First-principles data

Within DFT (PBEsol), CuPt-ordered InGaAs2 (space group R3m) (remark: without LO-TO splitting) is found to have an ω_max(Γ) of 246 cm⁻¹.
Within PET-OMat-S (machine-learned potential), Ca2CdGe (space group Fmmm) (under uniaxial strain of +2% in the [001] direction) is found to have a ΔE vs. the undeformed cell of 1.120 meV/atom and a uniaxial tensile stress (negative in compression) of 0.601 GPa.
Al3In3N4P2 (space group Amm2) was studied in PET-OMAD-S (machine-learned potential) (remark: doubtful: it includes the strain energy of another functional's geometry), where its enthalpy of formation equals -0.1 eV atom⁻¹.
Within DFT (PBE), Cd4SSe2Te (space group Pm) (+1.5% uniaxial strain along [010]) is found to have a hole eff. mass (directional harmonic avg.) of 0.149 m₀, a ΔE vs. the undeformed cell of 0.735 meV/atom and a uniaxial tensile stress (negative in compression) of 0.598 GPa.
Within DFT (PBEsol), copper iron tin sulphide (space group Fmm2) is found to have an a-axis length of 7.603 Å, a lattice parameter b of 7.613 Å, a unit-cell parameter c of 10.52 Å, a crystal density of 4.692 g/cm³, an average nearest-neighbor distance of 2.279 Å and a d_min(Fe–first shell) of 2.242 Å. In the lab, Cu2FeSnS4 (stannite, I-42m) shows a density of 4.4 g/cm³ (mineral specific gravity).
Within MACE-MPA-0 (machine-learned potential), Mg2LiSc3In2 (space group P-4m2) is found to have an average volume per atom of 22 Å³ per atom.
Within DFT (PBEsol), Hg4SeTe3 (space group R-3m) (lattice fixed to that of Pb4SeTe3) (remark: doubtful) is found to have a DOS near EF (about ±0.2 eV) of 0.619 states/eV per atom.
Within DFT-LDA, In2Ga3Al3N8 (space group Pm) (Pm ordering, 43% unlike pairs) is found to have a calculated direct gap Eg,dir of 1.073 eV.
La2Tl2V3O10 (space group I4/mmm) was studied in PBE+U, where its average volume per atom equals 14 Å³ per atom.
Within DFT (PBEsol), Heusler Co2MnGe is found to have a crystal density of 8.953 g/cm³, an average nearest-neighbor distance of 2.454 Å, an a-axis length of 5.668 Å and a ⟨d⟩ from the Mn site to its 8 NNs of 2.454 Å. In the lab, it shows a = 5.74 Å (L2_1 Heusler).
Within RPBE, TiPd6Ge3Si3 (space group P3m1) (remark: not the ground state; doubtful: it includes the strain energy of another functional's geometry) is found to have an enthalpy of formation of -0.3 eV atom⁻¹.
Within MACE-MPA-0 (machine-learned potential), Hf2TiCN2 (space group I4mm) is found to have an average volume per atom of 11 Å³ per atom.
Within MS2, elemental tantalum (space group Im-3m) is found to have an average volume per atom of 18 Å³ per atom. Experimentally, Ta (Im-3m) has a volume of 18.06 Å³/atom (diffraction).
Within DFT (PBEsol), V3Pb (space group P6_3/mmc) is found to have an average volume per atom of 16 Å³ per atom. In experiments on V3Pb (Pm-3n), the volume is 15.04 Å³/atom (diffraction).
Within DFT (PBEsol), Cu6NBr3 (space group Fm-3m) is found to have a crystal density of 6.403 g/cm³, an average nearest-neighbor distance of 2.194 Å, an a-axis length of 8.701 Å and an average distance from the Cu site to its first coordination shell of 1.903 Å.
ZrSiO4 (space group Cmmm) was studied in r2SCAN+D3(BJ)-ATM, where its bulk modulus equals 261 GPa. Measurements on ZrSiO4 (zircon, I41/amd) find a bulk modulus of 223.9 GPa (298 K, adiabatic).
marcasite-type OsP2 (space group Pnnm) (+2% uniaxial strain along [100]) was studied in r2SCAN meta-GGA (remark: without LO-TO splitting), where its ω_max(Γ) equals 531 cm⁻¹.
SnGeO4 (space group Pmn2_1) was studied in DFT (PBEsol), where its calculated E_gap equals 1.0 eV.
Al4PAsSb2 (space group Cm) (-1% biaxial strain in the (100) plane) was studied in DFT (PBEsol), where its hole eff. mass (directional harmonic avg.) equals 0.215 m₀, its ΔE vs. the undeformed cell equals 2.212 meV/atom and its mean in-plane stress (negative in compression) equals -1.382 GPa.
Within DFT (PBEsol), Ge9Si7 (space group Pm) is found to have an enthalpy of formation of 0.0 eV atom⁻¹.
TiVGe2Si2 (space group C2) (sheared by +3.6% between the [010] and [100] axes) was studied in DFT-LDA, where its DOS near EF (about ±0.2 eV) equals 0.362 states/eV per atom.
Within HSE06 hybrid DFT, MgCdZnO3 (space group P-3m1) (biaxially strained by +2% in the (11-20) plane) is found to have a calculated direct gap Eg,dir of 2.368 eV.
Within DFT (PBE), AlB2N2P (space group P3m1) is found to have an enthalpy of formation of -0.6 eV atom⁻¹.
An atomically thin sheet of Bi3SbTe6 (biaxial strain ε∥ = +3%) was studied in PBE+D3(BJ), where its calculated E_gap equals 0.6 eV.
yellow thallous iodide was studied in DFT-LDA, where its bulk modulus equals 24 GPa. When it is measured, the bulk modulus is 17.1 GPa.
An atomically thin sheet of InGaSe2 was studied in DFT (PBEsol), where its a-axis length equals 3.862 Å, its average nearest-neighbor distance equals 2.554 Å, its distance between the outermost atomic planes equals 5.093 Å, its d_min(Ga–first shell) equals 2.499 Å and its longest center-to-vertex distance in the Ga coordination polyhedron equals 2.606 Å.
Within DFT (PBE), Cu2ZnTiS4 (space group I-4) (remark: without LO-TO splitting) is found to have an ω_max(Γ) of 389 cm⁻¹.
perovskite lanthanum vanadium trioxide (space group Pnma) (biaxially strained by +0.5% in the (001) plane) was studied in DFT (PBE), where its total magnetic moment per atom equals 0.4 μ_B/atom.
9R-barium metagermanate (space group R-3m) was studied in DFT-LDA, where its calculated E_gap equals 1.8 eV.
Ba3LaPb2 (space group Immm) was studied in DFT (PBEsol), where its lowest zone-centre optic mode frequency (negative when imaginary) equals 31.85 cm⁻¹.
An atomically thin sheet of rhenium ditelluride was studied in DFT (PBEsol), where its work function φ equals 3.8 eV.
R-niobia (space group C2/m) (biaxially strained by -1% in the (001) plane) was studied in SevenNet-0 (machine-learned potential), where its average volume per atom equals 15 Å³ per atom. Experimentally, unstrained Nb2O5 (C2/m) has a volume of 14.64 Å³/atom (diffraction).